Computed values

According to B3LYP, rutile stannic oxide in P42/mnm (under biaxial strain of -3% in the (100) plane) has a computed direct band gap of 3.608 eV. Measurements on unstrained SnO2 (rutile, P42/mnm) find a band gap of 3.8 eV (powder, UV-vis-NIR diffuse reflectance).

At the GW (G₀W₀@HSE06) level, Mo3S4Se2 in Cm (pressurized to 4 GPa) shows a computed direct band gap of 1.574 eV.

According to HSE06, InAl5As5Sb in Cm (+0.8% [010] uniaxial strain) has a computed direct band gap of 1.744 eV, a ΔE vs. the undeformed cell of 0.492 meV/atom and a uniaxial stress (+ tensile, − compressive) of 0.815 GPa.

According to r2SCAN0, AgHg2InS4 in Cm has a computed direct band gap of 1.486 eV and a median energy of optical transitions of 6.392 eV.

At the evGW0@PBEsol level, Hf2SiGeO8 in Cmmm shows a computed direct band gap of 3.767 eV.

At the HSE06 level, Ag2InAsS4 in I-4 shows a computed direct band gap of 2.041 eV.

According to GW (G₀W₀@HSE06), SiBr4 (tetrabromosilane) in C2/c (pressurized to 8 GPa) has a computed direct band gap of 6.384 eV.

At the LDA level, ordered Ba0.5Sr0.5O in P-3m1 shows a computed direct band gap of 2.716 eV.

At the HSE06 level, Ca2ZnSb2 in C2/m shows a computed direct band gap of 0.294 eV.

At the DD-r2SCANH level, Hf2ZrTiO8 in C2/m (+1% biaxial strain in the (001) plane) shows a computed direct band gap of 4.564 eV.

At the HSE06 level, SrMg5Se6 in C2/m shows a computed direct band gap of 3.200 eV.

According to r2SCAN+D3(BJ), bismuthinite (bismuth trisulfide) in Pnma (under biaxial strain of +1.5% in the (100) plane) has a computed direct band gap of 1.698 eV. Experimentally, Bi2S3 (Pnma) has a smallest direct gap of 1.7 eV (electrodeposited film).

At the HSE06 level, Li2CuPS4 in I-42m shows a computed direct band gap of 3.124 eV and a mh* (harmonic average over directions) of 1.834 m0.

According to HSE06, Zn7HgSe7Te in P3m1 (on the lattice of Cd7HgSe7Te) has a computed direct band gap of 0.660 eV.

At the GW (G₀W₀@HSE06) level, GeCl2F2 in Fdd2 shows a computed direct band gap of 9.078 eV.

According to r2SCAN+D3(BJ)-ATM, SrSb4O6Br2 in I4/mmm (under biaxial strain of +1.5% in the (001) plane) has a computed direct band gap of 0.811 eV.

According to HSE06+D3, ordered Ga0.75Al0.25Te0.25Se0.75 in P3m1 (under biaxial strain of +1% in the (0001) plane) has a computed direct band gap of 1.197 eV, a ΔE vs. the undeformed cell of 1.611 meV/atom and a ⟨σ∥⟩ (tension positive) of 1.057 GPa.

According to HSE06, γ-magnesium dihydride (under uniaxial strain of +1.6% in the [010] direction, other dimensions fixed) has a computed direct band gap of 4.964 eV, a mh* (harmonic average over directions) of 1.087 m0, a ΔE vs. the undeformed cell of 0.601 meV/atom and a uniaxial stress (+ tensile, − compressive) of 1.410 GPa.

At the r2SCAN level, NaCaP in F-43m shows a computed direct band gap of 2.330 eV.

According to r2SCAN, MgCd3Te4 in P-4m2 (on the lattice of MgZn3Te4) has a computed direct band gap of 2.081 eV.

At the r2SCAN-L level, In3Al3As4Sb2 in Cm shows a computed direct band gap of 0.267 eV.

At the DD-r2SCANH level, MgSiN2 (magnesium silicon nitride) in Cm (fixed MgGeN2 cell) shows a computed direct band gap of 4.217 eV. In experiments on MgSiN2 (Pna21), the smallest direct gap is 6.35 eV (film, optical transmittance).

At the r2SCAN+D3(BJ) level, C3F5AuClN in P21/m shows a computed direct band gap of 3.324 eV.

At the HSE06 level, Hg5ZnSe5Te in P3 (fixed Cd5ZnSe5Te cell) shows a computed direct band gap of 0.196 eV.

According to HSE06, AuPbSeF in P4/nmm has a computed direct band gap of 1.684 eV and a mh* (harmonic average over directions) of 0.406 m0.

At the GW (G₀W₀@r2SCAN) level, Ga2SSe2 in C2/m shows a computed direct band gap of 1.438 eV.

According to HSE06, Al3NO7 in R3m has a computed direct band gap of 4.505 eV.

At the HSE06 level, ordered Cd0.6Hg0.2Zn0.2S in R3m shows a computed direct band gap of 1.600 eV.

According to DD-RSH-CAM, ScZrTaO6 in P42nm (at 10 GPa) has a computed direct band gap of 6.113 eV.

According to GW (G₀W₀@r2SCAN), Pb5HgS3Te3 in P3m1 has a computed direct band gap of 1.073 eV and a median energy of optical transitions of 2.651 eV.

At the HSE06 level, ScO2 (scandium dioxide) in C2/m (under biaxial strain of +1.2% in the (001) plane) shows a computed direct band gap of 5.457 eV, a ΔE vs. the undeformed cell of 2.915 meV/atom and a ⟨σ∥⟩ (tension positive) of 3.633 GPa.

At the r2SCAN+D3(BJ) level, C10H9N3 in P-1 (pressurized to 1.5 GPa) shows a computed direct band gap of 2.759 eV.